## Cu₂FeNa₃O₆ (C2/m), (131) slab
r²SCAN+U results
ionization energy: 4.63 eV

## zinc telluride (F-43m)
PBE0 results
V/N: 29.0 Å³/atom
observed: volume 28.22 Å³/atom (diffraction)

## IrZr (Pm-3m)
DFT-r2SCAN results
ρ: 13.19 g cm⁻³
ΔE vs. competing phases: 129 meV atom⁻¹
DOS at the Fermi level: 0.86 per eV per atom

## B₆CaO₁₈SnSr₆ (R-3)
r²SCANh results
total magnetic moment per atom: 0.00 μB/atom

## AsGeNi₅ (P4/mmm)
DFT-r2SCAN results
V/N: 11.9 Å³/atom

## Na₂P₄Sr₃ (P2₁/c)
perturbation theory (r²SCAN) results
electronic contribution to the dielectric constant as entered in AMSET: 7.2

## Mg₂S₄SeZn₃ (Cm)
DFT-r2SCAN results
K0: 68 GPa

## Fe₂KS₃ (Cmcm)
DFT-r2SCAN results
G: 11 GPa
modulus of elasticity in tension: 29 GPa